{"compound": "monoclinic OsIrS₄", "space_group": "P2/m", "system": "0.5 GPa", "method": "rVV10", "lattice constant a [Å]": 4.995, "lattice constant b [Å]": 3.525, "lattice constant c [Å]": 6.193, "density [g/cm³]": 7.776, "mean distance to the nearest neighbour [Å]": 2.398, "shortest distance from Os to its first shell of neighbours [Å]": 2.392}
{"compound": "orthorhombic In₃GaSe₄", "space_group": "Cmmm", "method": "r²SCAN", "lattice constant a [Å]": 8.215, "lattice constant b [Å]": 11.64, "lattice constant c [Å]": 4.086, "density [g/cm³]": 6.205, "mean distance to the nearest neighbour [Å]": 2.874, "shortest distance from Ga to its first shell of neighbours [Å]": 2.950}
{"compound": "Ta3WVC5", "space_group": "Imm2", "system": "+2% biaxial strain in the (001) plane", "method": "GGA-PBEsol", "lattice constant a [Å]": 3.151, "lattice constant b [Å]": 4.460, "lattice constant c [Å]": 15.26, "density [g/cm³]": 12.97, "mean distance to the nearest neighbour [Å]": 2.182, "shortest distance from C to its first shell of neighbours [Å]": 2.157}
{"compound": "rhombohedral LaBiAl₂O₆", "space_group": "R32", "system": "(0001)-plane biaxial strain: -1.5%", "method": "GGA-PBE", "lattice constant a [Å]": 5.331, "lattice constant c [Å]": 13.24, "density [g/cm³]": 7.609, "mean distance to the nearest neighbour [Å]": 2.011, "shortest distance from O to its first shell of neighbours [Å]": 1.905, "longest distance from O to its first shell of neighbours [Å]": 1.914}
{"compound": "rock salt lead(II) telluride", "space_group": "Fm3̄m", "system": "3 GPa", "method": "GGA-PBEsol", "lattice constant a [Å]": 6.320, "density [g/cm³]": 8.810, "mean distance to the nearest neighbour [Å]": 3.160, "shortest distance from Pb to its first shell of neighbours [Å]": 3.160, "longest distance from Pb to its first shell of neighbours [Å]": 3.160, "change in volume [%]": -5.654, "observed": "PbTe (Fm-3m) at ambient pressure: density 8.16 g/cm³ (300 K); PbTe (Fm-3m) at ambient pressure: a = 6.473 Å (diffraction)"}
{"compound": "orthorhombic CoVO₄", "space_group": "Cmmm", "system": "(010)-plane biaxial strain: +0.5%", "method": "GGA-PBEsol", "lattice constant a [Å]": 6.191, "lattice constant b [Å]": 6.223, "lattice constant c [Å]": 2.819, "density [g/cm³]": 5.316, "mean distance to the nearest neighbour [Å]": 1.864, "shortest distance from V to its first shell of neighbours [Å]": 1.881}
{"compound": "ScIn2AlN4", "space_group": "Cmmm", "method": "GGA-PBEsol", "lattice constant a [Å]": 6.331, "lattice constant b [Å]": 8.949, "lattice constant c [Å]": 3.182, "density [g/cm³]": 6.588, "mean distance to the nearest neighbour [Å]": 2.184}
{"compound": "orthorhombic TaNb₃Co₁₂", "space_group": "Pmm2", "method": "GGA-PBEsol", "lattice constant a [Å]": 4.102, "lattice constant b [Å]": 5.107, "lattice constant c [Å]": 8.846, "density [g/cm³]": 10.46, "mean distance to the nearest neighbour [Å]": 2.456, "shortest distance from Ta to its first shell of neighbours [Å]": 2.555}
{"compound": "orthorhombic Sn₂GeSi", "space_group": "Pmm2", "system": "(001)-plane biaxial strain: -1%", "method": "LDA", "lattice constant a [Å]": 4.151, "lattice constant b [Å]": 4.210, "lattice constant c [Å]": 6.090, "density [g/cm³]": 5.275, "mean distance to the nearest neighbour [Å]": 2.518, "shortest distance from Si to its first shell of neighbours [Å]": 2.448}
{"compound": "In6Se7", "space_group": "P21/m", "system": "+2.4% biaxial strain in the (001) plane", "method": "r²SCAN", "lattice constant a [Å]": 9.758, "lattice constant b [Å]": 4.195, "lattice constant c [Å]": 17.51, "density [g/cm³]": 5.872, "mean distance to the nearest neighbour [Å]": 2.726, "shortest distance from In to its first shell of neighbours [Å]": 2.637, "observed": "In6Se7 (P21/m): a = 9.433 Å (on the paper's own axes)"}
{"compound": "monoclinic Cd₃ZnSSe₃", "space_group": "Pm", "system": "(001)-plane biaxial strain: +2.4%", "method": "GGA-PBE", "lattice constant a [Å]": 7.137, "lattice constant b [Å]": 4.352, "lattice constant c [Å]": 7.188, "density [g/cm³]": 4.996, "mean distance to the nearest neighbour [Å]": 2.552, "shortest distance from Zn to its first shell of neighbours [Å]": 2.377}
{"compound": "Hf3SiO8", "space_group": "Immm", "system": "-0.8% uniaxial strain along [010]", "method": "GGA-PBEsol", "lattice constant a [Å]": 6.180, "lattice constant b [Å]": 6.499, "lattice constant c [Å]": 6.617, "density [g/cm³]": 8.642, "mean distance to the nearest neighbour [Å]": 1.903, "shortest distance from Si to its first shell of neighbours [Å]": 1.795}
{"compound": "TiBiFe2O6", "space_group": "R3", "method": "GGA-PBE", "lattice constant a [Å]": 5.333, "lattice constant c [Å]": 14.36, "density [g/cm³]": 6.541, "mean distance to the nearest neighbour [Å]": 1.995, "shortest distance from O to its first shell of neighbours [Å]": 1.935, "longest distance from O to its first shell of neighbours [Å]": 2.290}
{"compound": "CsSnI2Br", "space_group": "P4/mmm", "system": "+1.6% biaxial strain in the (001) plane", "method": "LDA", "lattice constant a [Å]": 6.169, "lattice constant c [Å]": 5.618, "density [g/cm³]": 4.546, "mean distance to the nearest neighbour [Å]": 3.192, "shortest distance from Br to its first shell of neighbours [Å]": 2.809, "longest distance from Br to its first shell of neighbours [Å]": 2.809}
{"compound": "LaYCr2O6", "space_group": "R3", "method": "GGA-PBE", "lattice constant a [Å]": 5.500, "lattice constant c [Å]": 13.29, "density [g/cm³]": 6.120, "mean distance to the nearest neighbour [Å]": 2.049, "shortest distance from Y to its first shell of neighbours [Å]": 2.264, "longest distance from Y to its first shell of neighbours [Å]": 2.446}
{"compound": "wurtzite indium(III) arsenide", "space_group": "P6₃mc", "system": "(0001)-plane biaxial strain: -2%", "method": "GGA-PBEsol", "lattice constant a [Å]": 4.213, "lattice constant c [Å]": 7.145, "density [g/cm³]": 5.739, "mean distance to the nearest neighbour [Å]": 2.607, "shortest distance from In to its first shell of neighbours [Å]": 2.607, "longest distance from In to its first shell of neighbours [Å]": 2.635, "observed": "unstrained InAs (wurtzite, P63mc): a = 4.274 Å; unstrained InAs (zincblende, F-43m): density 5.67 g/cm³ (300 K)"}
{"compound": "monoclinic Sn₂Se₃S", "space_group": "Cm", "method": "PBE+D3(BJ)", "lattice constant a [Å]": 13.61, "lattice constant b [Å]": 3.799, "lattice constant c [Å]": 6.572, "density [g/cm³]": 5.641, "mean distance to the nearest neighbour [Å]": 2.665, "β of the conventional cell [°]": 118.7}
{"compound": "rhombohedral Mn₃FeSi₄", "space_group": "R3", "method": "GGA-PBEsol", "lattice constant a [Å]": 6.306, "lattice constant c [Å]": 7.691, "density [g/cm³]": 6.264, "mean distance to the nearest neighbour [Å]": 2.257}
{"compound": "LaFe9P5", "space_group": "P63/mmc", "method": "GGA-PBE", "lattice constant a [Å]": 6.713, "lattice constant c [Å]": 9.998}
{"compound": "monoclinic WMoS₂Se₂", "space_group": "Cm", "method": "PBE+D3(BJ)", "lattice constant a [Å]": 12.61, "lattice constant b [Å]": 3.217, "lattice constant c [Å]": 5.573, "density [g/cm³]": 7.468, "mean distance to the nearest neighbour [Å]": 2.445, "β of the conventional cell [°]": 99.14}
{"compound": "monoclinic In₂GeSiO₇", "space_group": "Cm", "system": "(001)-plane biaxial strain: +2.4%", "method": "GGA-PBEsol", "lattice constant a [Å]": 6.759, "lattice constant b [Å]": 8.980, "lattice constant c [Å]": 4.750, "density [g/cm³]": 5.236, "mean distance to the nearest neighbour [Å]": 1.768, "shortest distance from O to its first shell of neighbours [Å]": 1.621}
{"compound": "rock salt NaCl", "system": "4 GPa", "method": "r²SCAN", "lattice constant a [Å]": 5.384, "density [g/cm³]": 2.487, "mean distance to the nearest neighbour [Å]": 2.692, "shortest distance from Na to its first shell of neighbours [Å]": 2.692, "longest distance from Na to its first shell of neighbours [Å]": 2.692, "change in volume [%]": -10.45, "observed": "NaCl (Fm-3m) at ambient pressure: a = 5.63 Å (X-ray diffraction), density 2.16 g/cm³ (300 K)"}
{"compound": "NaLiNb2O6", "space_group": "R3", "system": "at 3 GPa", "method": "GGA-PBE", "lattice constant a [Å]": 5.338, "lattice constant c [Å]": 13.88, "density [g/cm³]": 4.536, "mean distance to the nearest neighbour [Å]": 1.956, "shortest distance from Na to its first shell of neighbours [Å]": 2.281, "longest distance from Na to its first shell of neighbours [Å]": 2.504}
{"compound": "ThCr2Si2-type KNi₂Se₂", "method": "GGA-PBE", "lattice constant a [Å]": 3.962, "lattice constant c [Å]": 13.10, "density [g/cm³]": 5.076, "mean distance to the nearest neighbour [Å]": 2.590, "shortest distance from Ni to its first shell of neighbours [Å]": 2.384, "longest distance from Ni to its first shell of neighbours [Å]": 2.384, "observed": "a = 3.909, c = 13.412 Å (300 K, diffraction)"}